- orthorhombic CrTe2Cl (No. 63): r2SCAN+rVV10 volume 28 Å³/atom
- LiPaN2 (R-3m): rev-vdW-DF2 volume 13 Å³/atom
- trigonal Cd(OH)Br (No. 156): r2SCAN+rVV10 volume 16 Å³/atom
- trigonal LiMg3InTe4 (No. 156): r2SCAN+rVV10 volume 32 Å³/atom
- Be(N3)Br (C2/m): r2SCAN+rVV10 volume 18 Å³/atom
- monoclinic TiWO4 (No. 12): DFT (PBEsol) volume 11 Å³/atom
- tetragonal UO2(SO4) (No. 84): DFT (r2SCAN) volume 16 Å³/atom [measured: UO2(SO4) (P21/c): volume = 15.08 Å³/atom (diffraction)]
- trigonal IrO2 (No. 164), spin polarization neglected: DFT (r2SCAN) volume 12 Å³/atom [measured: IrO2 (P42/mnm): volume = 10.68 Å³/atom (diffraction)]